Volume: calculated and measured

CaCO3 (P1). Calculations give 11.85 Å³/atom with DFT-r2SCAN. Experiment gives 12.36 Å³/atom (diffraction).

Na2C6O4Br2·4H2O (P-1). Calculations give 10.98 Å³/atom with r2SCAN+rVV10. In the lab it is 11.65 Å³/atom (293 K, diffraction).

SrCuV2O7 (Pnma). Calculations give 13.32 Å³/atom with r2SCAN+U and 13.26 Å³/atom with DFT-r2SCAN. In the lab it is 13.35 Å³/atom (diffraction).

Co(C4H6N8)(N3)2 (P-1). Calculations give 9.93 Å³/atom with r2SCAN+rVV10. Measurements give 10.53 Å³/atom (293 K, diffraction).

half-Heusler HfNiSn (F-43m). Calculations give 18.7 Å³/atom with DFT-r2SCAN, 18.66 Å³/atom with PBE0 and 19.09 Å³/atom with DFT-PBE. Experiment gives 18.76 Å³/atom (diffraction).

Sm4Pd10In21 (C2/m). Calculations give 21.18 Å³/atom with DFT-r2SCAN. Experiment gives 20.70 Å³/atom (diffraction).

C4H6F4Li2N2O11S4 (P-1). Calculations give 11.85 Å³/atom with r2SCAN+rVV10. Measurements give 12.76 Å³/atom (223 K, diffraction).

CeV2O6(IO3) (Pbcm). Calculations give 14.18 Å³/atom with DFT-r2SCAN. Experiment gives 14.28 Å³/atom (100 K, diffraction).